Computed values

SCAN gives Ge2In2Te5 (P-3m1) (remark: doubtful) a density of states within about 0.2 eV of the Fermi energy of 0.158 states/eV per atom. DFT (PBE) predicts that BiRuO3 (R3m, No. 160) has a density of states within about 0.2 eV of the Fermi energy of 0.577 states/eV per atom, a spin polarization near EF of 1.21 % and a maximum spin magnetic moment on a single atom of 0.220 μB. WC predicts that Sn2CGe (Pmm2, No. 25) (remark: doubtful) has a density of states within about 0.2 eV of the Fermi energy of 0.317 states/eV per atom and a mean Fermi velocity ⟨vF⟩ of 7.148 10⁵ m/s. DFT (PBEsol) predicts that PbSiBi2 (R3m, No. 160) has a density of states within about 0.2 eV of the Fermi energy of 0.418 states/eV per atom. r²SCAN+rVV10 predicts that Nd2CuO4-type La2PdO4 (under 4 GPa pressure) (remark: doubtful) has a density of states within about 0.2 eV of the Fermi energy of 0.258 states/eV per atom. r2SCAN meta-GGA gives BaMoO3 (Pm-3m, No. 221) (with the lattice vectors of BaBiO3) a density of states within about 0.2 eV of the Fermi energy of 0.610 states/eV per atom. DFT (PBE) predicts that Co2CuAl2 (R-3m, No. 166) (ε_biax = -2.4% in the (0001) plane) has a density of states within about 0.2 eV of the Fermi energy of 1.117 states/eV per atom, a spin polarization near EF of -56.75 % and a maximum spin magnetic moment on a single atom of 1.293 μB. r2SCAN meta-GGA gives Ta2WMo2 (I4mm, No. 107) (ε_biax = +1.5% in the (001) plane) a density of states within about 0.2 eV of the Fermi energy of 0.498 states/eV per atom. AM05 gives rock salt titanium(IV) carbide (Fm-3m, No. 225) (under 8 GPa pressure) a density of states within about 0.2 eV of the Fermi energy of 0.148 states/eV per atom. As measured, Fe3Ga (Fm-3m) has an ordered moment of 2.5 μB (for Fe). LDA (VWN) gives L12 Fe3Ga a density of states within about 0.2 eV of the Fermi energy of 0.595 states/eV per atom, a mean Fermi velocity ⟨vF⟩ of 2.580 10⁵ m/s, a spin polarization near EF of -5.96 % and a maximum spin magnetic moment on a single atom of 2.286 μB. DFT (PBEsol) predicts that Y2AuP3 (P-6m2, No. 187) (remark: doubtful) has a density of states within about 0.2 eV of the Fermi energy of 0.403 states/eV per atom. DFT-LDA gives InB2N2P (P3m1, No. 156) a density of states within about 0.2 eV of the Fermi energy of 0.131 states/eV per atom. DFT-LDA gives Ti3InN4 (Pm-3m, No. 221) (with the lattice vectors of Zr3InN4) a density of states within about 0.2 eV of the Fermi energy of 0.627 states/eV per atom and a maximum spin magnetic moment on a single atom of 0.000 μB. RPBE predicts that a sheet of SnMoSe4 has a density of states within about 0.2 eV of the Fermi energy of 0.341 states/eV per atom. DFT-LDA gives TiMo3N2 (Imm2, No. 44) a density of states within about 0.2 eV of the Fermi energy of 0.405 states/eV per atom. DFT-LDA predicts that Ga4S3Se3 (P2/m, No. 10) (with the lattice vectors of Al4S3Se3) (remark: doubtful) has a density of states within about 0.2 eV of the Fermi energy of 0.203 states/eV per atom.